Simulation summary

crystal, symmetry, case, functional, remark, result, expt.
Sc2TiAlC, P4/mmm, -, r2SCAN+SOC, -, density of states N(E) averaged over approximately EF ± 0.2 eV 0.459 states/eV per atom, -
GaTaO4, Cmmm, "+3% uniaxial strain along [010], other dimensions held", vdW-DF2, -, calculated VBM–CBM gap 1.9 eV, "unstrained GaTaO4 (P2/c): band gap 4.61 eV (powder, diffuse reflectance)"
ZrNbRu2, Fm-3m, -, TM, -, volume per atom 16 A^3/atom, -
Pd2Cl5F3, Cm, -2.4% equibiaxial strain in (001), PBEsol, -, softest optical mode frequency at q = 0 (negative if unstable) 46.87 cm^-1, -
Li2MgI4, C2/m, -, PBEsol, -, calculated smallest valence-to-conduction band gap at the same k-point 3.187 eV, -
V2MoTe6, C2/m, -0.75% uniaxial deformation along [010], r2SCAN, -, calculated VBM–CBM gap 0.0 eV, -
Ge3Si, Pmma, +1.5% equibiaxial strain in (010), r2SCAN, without LO-TO splitting, highest optical phonon frequency at Γ 396 cm^-1, -
Li2ZnCl4, P-42m, -, r2SCAN+D3(BJ), -, volume per atom 22 A^3/atom, Li2ZnCl4 (Fd-3m): volume 19.77 Å³/atom (diffraction)